crystal, space group, case, functional, remark, result, measured
Ag₃In₄, I4/mmm, +0.75% uniaxial strain along [001], PBEsol, -, average DOS within approximately ±0.2 eV of the Fermi level 0.340 states/eV per atom, -
SrRuO3, I4/mcm, -, LAK, -, average DOS within approximately ±0.2 eV of the Fermi level 0.239 states/eV per atom; spin polarisation of the electronic states near the Fermi level -89.54 %; maximum site-projected spin moment 1.447 μ_B, "SrRuO3 (perovskite, Pnma): ordered moment 1.4 μB (for Ru, neutron diffraction)"
ZnB₄Ge, Pmmm, at 9 GPa, PBEsol, -, average DOS within approximately ±0.2 eV of the Fermi level 0.186 states/eV per atom, -
Mn6RuPtC2, P4/mmm, -, WC, doubtful, average DOS within approximately ±0.2 eV of the Fermi level 0.661 states/eV per atom; spin polarisation of the electronic states near the Fermi level 10.00 %; maximum site-projected spin moment 2.611 μ_B, -
PdFe, P4/mmm, -, BLYP, -, average DOS within approximately ±0.2 eV of the Fermi level 0.796 states/eV per atom; spin polarisation of the electronic states near the Fermi level -35.98 %; maximum site-projected spin moment 2.865 μ_B, "PdFe (alloy, Fm-3m): ordered moment 2.85 μB (for Fe)"
PtAu, P4/mmm, -0.5% biaxial strain in the (110) plane, r2SCAN+rVV10, -, average DOS within approximately ±0.2 eV of the Fermi level 0.740 states/eV per atom; average electron speed at the Fermi level 5.292 10⁵ m/s; strain energy Es 0.309 meV atom⁻¹; ⟨σ∥⟩ (tension positive) -0.671 GPa, -
TiMoRh₃Co₃, P4mm, +1.6% biaxial strain in the (001) plane, SCAN, -, average DOS within approximately ±0.2 eV of the Fermi level 0.657 states/eV per atom, -
TaMo, Cmmm, "+2.25% biaxial strain in the (100) plane, other dimensions held", LDA, -, average DOS within approximately ±0.2 eV of the Fermi level 0.771 states/eV per atom; average electron speed at the Fermi level 6.216 10⁵ m/s, -
LuPd₃, Pm3̄m, -, PBEsol, -, average DOS within approximately ±0.2 eV of the Fermi level 0.595 states/eV per atom; average electron speed at the Fermi level 3.995 10⁵ m/s, -
Hg₅S₂SeTe₂, I4mm, -, PBE, -, average DOS within approximately ±0.2 eV of the Fermi level 0.490 states/eV per atom, -
CrMoN₂, P3m1, +2.25% shear strain between [11-20] and [0001], PBE, doubtful, average DOS within approximately ±0.2 eV of the Fermi level 0.580 states/eV per atom; strain energy Es 2.961 meV atom⁻¹; shear stress σs 4.582 GPa, -
RuNiCo₂, P4/mmm, -, PBEsol, -, "average DOS within approximately ±0.2 eV of the Fermi level 1.398 states/eV per atom; average electron speed at the Fermi level 2.747 10⁵ m/s; spin polarisation of the electronic states near the Fermi level 5.45 %; maximum site-projected spin moment 1.216 μ_B; Drude ħω_p (rms average over x, y and z) 6.159 eV; ab-plane unscreened plasma frequency 6.157 eV", -